Computed values

r2SCAN gives a HfPt6Sc(110) slab (space group Fm-3m, No. 225) a surface energy per unit area of 2.34 J m-2. HSE06+D3 gives Mg3NP (space group R-3, No. 148) a calculated minimum direct energy gap of 2.28 eV, a density of 2.58 g/cm³ and a decomposition energy ΔE_d (compound minus competing phases) of 172 meV per atom. r2SCAN predicts that C3OSc3Zr (space group R-3m, No. 166) has a volume of 13.4 Å^3/atom. r2SCAN+U predicts that CuO5Pd4 (space group P42/m, No. 84) has a density of 7.77 g/cm³, a decomposition energy ΔE_d (compound minus competing phases) of 5 meV per atom and a DOS(E_F) of 0.12 per eV per atom. r2SCAN+U predicts that CuO4Pd3 (space group Pmna, No. 53) (temperature: 300) has a four-phonon contribution to the total scattering rate of heat-carrying phonons at 300 K (BTE, r2SCAN+U) of 8.9 %, a thermal-conductivity-weighted median phonon mean free path Λ_50 at 300 K (Boltzmann transport, r2SCAN with Hubbard U) of 170.0 nm and a Δκ_lat/κ_lat on full isotopic enrichment of every element (r2SCAN+U, 300 K) of 8.9 %. r2SCAN+rVV10 gives Ga3InN4OZn (space group R3m, No. 160) a volume of 12.2 Å^3/atom. r2SCANh predicts that O9Ta2V4 (space group C2/c, No. 15) has a total magnetic moment per atom of 0.00 μB per atom. r2SCAN gives H10Hf2Mg2Zr (space group R-3m, No. 166) a volume of 8.7 Å^3/atom. r2SCAN+U predicts that monoclinic vanadium trioxide has a calculated E_P at the smallest direct gap of 0.14 eV, a calculated absorption onset relative to the band gap of 0.10 eV, a birefringence at 589 nm of 0.505 and a real refractive index (589 nm) of 2.45. HSE06 gives CsNbTe2 (space group P63/mmc) a calculated minimum direct energy gap of 1.01 eV. r2SCAN gives C6Cu3Ge2Li4 (space group P-3m1, No. 164) a formation energy per atom of -0.11 eV atom⁻¹. r2SCAN+rVV10 gives Po2Te3 (space group C2/m, No. 12) an ω_p,a of 3.56 eV, a ħω_p,b of 8.37 eV, a Drude plasma frequency for E ∥ c of 6.00 eV and a maximum directional plasma frequency ω_p,max of 8.37 eV. r2SCAN predicts that orthorhombic LaGaO3 (space group Pnma) has a r2SCAN phonon thermal conductivity in the a direction at 600 K from Boltzmann transport theory of 2.74 W/(m·K), a κ_lat,b (600 K, BTE, r2SCAN) of 2.25 W/(m·K), a c-axis phonon thermal conductivity κ_ph at T = 600 K (Boltzmann transport equation, r²SCAN meta-GGA) of 2.90 W/(m·K), a Λ_50 at 600 K (phonon BTE, r2SCAN) of 8.5 nm, a direction-averaged phonon thermal conductivity of the isotopically pure crystal at 600 K from the Boltzmann transport equation with r2SCAN of 2.64 W/(m·K) and a Γ_4ph/Γ_total of heat-carrying phonons at 600 K (r2SCAN, BTE) of 15.0 %. Boltzmann transport with scattering in proportion to the density of states (r2SCAN's bands fitted to HSE06's, with spin-orbit coupling) gives cubic caesium cadmium bromide (temperature: 600, bands: hse06, doping: 21) a p-type Seebeck coefficient S (p = 10²¹ cm⁻³, T = 600 K, τ⁻¹ ∝ DOS) of 72 μV K⁻¹. DD-r2SCANH with spin-orbit coupling predicts that GeLu2O5 (space group C2/c, No. 15) has a calculated band gap of 6.89 eV. r2SCAN gives rock-salt thorium nitride a minimum plasma energy over polarizations of 6.67 eV, an ω_p,mid/ω_p,max (principal values) of 1, a total solar absorptance of a smooth, flat surface of 35 %, a visible light transmission (VLT) at 10 nm film thickness of 68 %, a plasmonic quality factor −ε_1/ε_2 at 633 nm of 1.31 and a R(633 nm) of 67 %. r2SCAN, intrinsic part, bands filled at 300 K predicts that O2Ta3 (space group P4/mmm, No. 123) has an intrinsic spin Hall conductivity calculated with r²SCAN of -125 ħ/e S/cm and a collinear spin Hall conductivity from r2SCAN with spins parallel to the spin current of 56 ħ/e S/cm. r2SCAN gives HfGe4S6 (space group P-1) a clamped-ion permittivity ε_∞ computed with the r2SCAN functional of 9.43. PBEsol+U+V gives CrMg2Na4O8Si (space group P1, No. 1) (element: Cr) a mean Hubbard parameter U from linear-response calculations of 6.11 eV, an average intersite interaction V with the ligands from linear-response theory of 1.70 eV and a d-orbital contribution to the valence band maximum from PBEsol+U+V of 32 %. r2SCAN predicts that Ag8AsSc (space group Cmcm, No. 63) has a formation energy per atom of -0.24 eV atom⁻¹. r2SCAN+rVV10 predicts that BiGe2ScTe6 (space group R3, No. 146) has a formation energy per atom of -0.48 eV atom⁻¹. r2SCAN gives 2H-molybdenum(IV) telluride a bulk modulus K of 27 GPa. Measurements on it find a bulk modulus of 39.41 GPa (powder, synchrotron X-ray diffraction in a diamond anvil cell). the Boltzmann equation for a metal (r2SCAN, scaled by Ziman's formula, with PBEsol's spin-orbit correction) predicts that MgZrSb (space group I4/mmm) has a r2SCAN Ziman electron-phonon resistivity at 77 K, SOC-corrected where applicable of 3.00 μΩ-cm. r2SCAN predicts that the (010) surface of Ca2PdO4 (space group Pbam) has a surface energy per unit area of 1.37 J m-2.